crystal  space group  case  functional  remark  result  lab value
Al₃GaN₂P₂  #35  -  PET-OMat-S (machine-learned potential)  -  E_f -0.64 eV atom⁻¹  -
MgVO₃  #63  +1.6% biaxial strain in the (100) plane  PBEsol+DMFT  -  calculated band gap 1.39 eV  -
VO₂(R)  -  -0.75% biaxial strain in the (110) plane  SevenNet-0 (machine-learned potential)  -  mean atomic volume 10.3 A^3/atom  unstrained VO2 (P42/mnm): volume = 9.77 Å³/atom (diffraction)
BaSrSc₄S₄Se₄  #21  at 4 GPa  r2SCAN  -  calculated band gap 2.25 eV  -
Mg₂La₂Sb₂N  #139  -  r2SCAN  -  cell length a 4.579 angstrom; unit cell dimension c 16.13 angstrom; ρ_calc 5.733 g cm⁻³; mean nearest-neighbor separation 2.575 angstrom  -
CdGa₂Se₂Te₂  #5  -  r2SCAN  -  static relative permittivity 10.8  -
Si₂Sb₂Te₃Se₃  #1  -  r2SCAN  doubtful: it includes the strain energy of another functional's geometry  E_f -0.26 eV atom⁻¹  -
CuZr₂Sb₃  #115  -  HSE06  -  lowest optical phonon frequency at Γ (imaginary shown as negative) 72.37 cm⁻¹  -
Mg₃BeS₄  #166  -  HSE06  doubtful: it includes the strain energy of another functional's geometry  E_f -1.27 eV atom⁻¹  -
CuC₂N₂Se₂  #2  on the lattice of CuC2N2S2  PBEsol  -  total magnetic moment per atom 0.14 μB per atom  -
BeCd₄S₅  #119  -  PBEsol  doubtful  average electronic part of the relative permittivity 6.215; polarization-averaged long-wavelength refractive index 2.493  -
Hf₃Ru₂Fe  #123  -  PBEsol  -  C13 116.4 GPa; C33 383.1 GPa; C44 74.33 GPa; maximum local spin moment 0.324 μ_B; ν (Hill average) 0.299; longitudinal wave velocity of the polycrystalline aggregate 4.904 km/s  -
LaHgHfBi₃  #11  -  PBEsol  -  E_f -0.43 eV atom⁻¹  -
Zn₆S₂TeSe₃  #1  +1.5% uniaxial strain along [001]  PBEsol  -  mean atomic volume 22.2 A^3/atom  -
GeF4  I-43m  at 6 GPa  PET-OMat-S+D3(BJ) (machine-learned potential)  -  mean atomic volume 12.8 A^3/atom  -
Na₃InP₂  #72  -3% biaxial strain in the (001) plane  r2SCAN  -  calculated minimum direct band gap 1.402 eV  unstrained Na3InP2 (P21/c): band gap = 1.37 eV (powder, UV-Vis reflectance)
AsNO  P-4  -  PET-OMat-S (machine-learned potential)  -  mean atomic volume 15.8 A^3/atom  -
YAgSe₂  #10  -  LDA  doubtful: it includes the strain energy of another functional's geometry  E_f -1.17 eV atom⁻¹  -
Ca2AlNbO6  I4/m  -  SevenNet-l3i5 (machine-learned potential)  -  mean atomic volume 11.5 A^3/atom  -
PbO  Fm-3m  -  r2SCAN  -  mean atomic volume 17.7 A^3/atom  PbO (P4/nmm): volume = 19.88 Å³/atom (300 K, diffraction)
RbNa2CuO2  I4mm  -  PET-MAD-S 1.6+D3(BJ) (machine-learned potential)  -  lowest optical phonon frequency at Γ (imaginary shown as negative) 63.81 cm⁻¹  -
BeZn₂Te₃  #156  at 0.5 GPa  LDA+U  without LO-TO splitting  top zone-centre optical mode 481 cm⁻¹  -
CoVO₃  #63  -  HISS  -  maximum local spin moment 2.660 μ_B  -
ZnGaAlS₂O₂  #5  +2% biaxial strain in the (001) plane  MACE-MPA-0 (machine-learned potential)  without LO-TO splitting  top zone-centre optical mode 652 cm⁻¹  -
KRbLiVTe₄  #82  -  PET-MAD-S 1.6+D3(BJ) (machine-learned potential)  without LO-TO splitting  top zone-centre optical mode 326 cm⁻¹  -
Na₂YBiTe₃Se  #6  +1% biaxial strain in the (010) plane  PBEsol  -  mean atomic volume 30.4 A^3/atom  -
KSrRhH₆  #216  +2% biaxial strain in the (110) plane  PBEsol  without LO-TO splitting  top zone-centre optical mode 1877 cm⁻¹  -
Cs₂KRbPt₂C₄  #8  -  LAK  doubtful  effective mass of electrons 0.38 m₀  -
AgAl₄  #166  -2% uniaxial strain along [11-20]  EAM (force field)  -  lowest optical phonon frequency at Γ (imaginary shown as negative) 54.06 cm⁻¹  -
Ga₄P₂AsSb  #82  -  r2SCAN  -  effective mass of electrons 0.10 m₀  -
SnZnS₂  #160  +0.75% biaxial strain in the (0001) plane  LC-ωPBE  -  calculated minimum direct band gap 6.057 eV  -
SbSO  #139  -  HSE06  without LO-TO splitting  top zone-centre optical mode 540 cm⁻¹  -